DFT results

We ran r2SCAN meta-GGA on monoclinic BaSr5Pt3 (space group #10) and found that its volume is 39 Å³ per atom.
When orthorhombic TiOsSi (space group #46) is calculated with r2SCAN meta-GGA, the volume is 14 Å³ per atom.
We ran r2SCAN+rVV10 on monoclinic K3AuS13 (space group #13) and found that its volume is 25 Å³ per atom.
We ran r2SCAN+rVV10 on monoclinic AuSb4 (space group #14) and found that its volume is 28 Å³ per atom.
When orthorhombic Rb2MnBr2Cl2 (space group #71) is calculated with r2SCAN+U+rVV10, the volume is 30 Å³ per atom.
When rhombohedral Y3Co2Al7 (space group #166) is calculated with r2SCAN meta-GGA, the volume is 18 Å³ per atom.
When cubic ScPdCuAl (space group #216) is calculated with r2SCAN meta-GGA, the volume is 15 Å³ per atom.
We ran r2SCAN meta-GGA on cubic NiCo5Se8 (space group #216) and found that its volume is 17 Å³ per atom.
We ran r2SCAN+rVV10 on monoclinic Fr5TlCl6 (space group #12) and found that its volume is 42 Å³ per atom.
We ran r2SCAN+U on Mn2Am3Sb3O14 (space group R-3m) and found that its volume is 13 Å³ per atom.
When triclinic Sc13Hf2 (space group #2) is calculated with r2SCAN meta-GGA, the volume is 24 Å³ per atom.
When triclinic C28H26FeN4O18 (space group #2) is calculated with r2SCAN+rVV10, the volume is 9 Å³ per atom.
We ran r2SCAN meta-GGA on tetragonal Ba2Mg4Ge3Bi (space group #115) and found that its volume is 26 Å³ per atom.
We ran r2SCAN+rVV10 on orthorhombic RbAgPu2Se4 (space group #63) and found that its volume is 28 Å³ per atom.
We ran r2SCAN meta-GGA on Co2NiAl3 (space group P4/mmm) and found that its volume is 12 Å³ per atom.
We ran r2SCAN meta-GGA on hexagonal LaPt2In3 (space group #191) and found that its volume is 22 Å³ per atom.
We ran r2SCAN meta-GGA on Y5PtCu2 (space group I4/mcm) and found that its volume is 24 Å³ per atom.
When Cs2AgPuI6 (space group C2/m) is calculated with r2SCAN+rVV10, the volume is 43 Å³ per atom.
We ran r2SCAN meta-GGA on orthorhombic LaAuGa3 (space group #63) and found that its volume is 20 Å³ per atom.
When orthorhombic CaLa2Mg2 (space group #63) is calculated with r2SCAN meta-GGA, the volume is 33 Å³ per atom.
When monoclinic C8H10N16O5 (space group #15) is calculated with r2SCAN+rVV10, the volume is 9 Å³ per atom.
We ran r2SCAN+rVV10 on triclinic C12H22CoO6 (space group #2) and found that its volume is 8 Å³ per atom. In experiments on it, the volume is 9.69 Å³/atom (295 K, diffraction).
We ran r2SCAN+rVV10 on monoclinic Rb2PuSe3 (space group #12) and found that its volume is 33 Å³ per atom.
When orthorhombic Ba3GaS4Br (space group #62) is calculated with r2SCAN+rVV10, the volume is 28 Å³ per atom. In the lab, it shows a volume of 27.56 Å³/atom (153 K, diffraction).
When Ca2Pd5In (space group I4/mmm) is calculated with r2SCAN meta-GGA, the volume is 18 Å³ per atom.
When trigonal ScHfCu2Ge2 (space group #156) is calculated with r2SCAN meta-GGA, the volume is 16 Å³ per atom.
We ran r2SCAN+rVV10 on trigonal In2Sn2Bi (space group #164) and found that its volume is 27 Å³ per atom.
When hexagonal V2AsN (space group #194) is calculated with r2SCAN meta-GGA, the volume is 12 Å³ per atom.
When monoclinic KBS4O14 (space group #9) is calculated with r2SCAN meta-GGA, the volume is 15 Å³ per atom.
We ran r2SCAN+rVV10 on monoclinic C10H18CuN2O8 (space group #14) and found that its volume is 9 Å³ per atom.
We ran r2SCAN+U on monoclinic PuP4O12 (space group #12) and found that its volume is 13 Å³ per atom.
When triclinic HgRu(SO4)2 (space group #2) is calculated with r2SCAN meta-GGA, the volume is 14 Å³ per atom.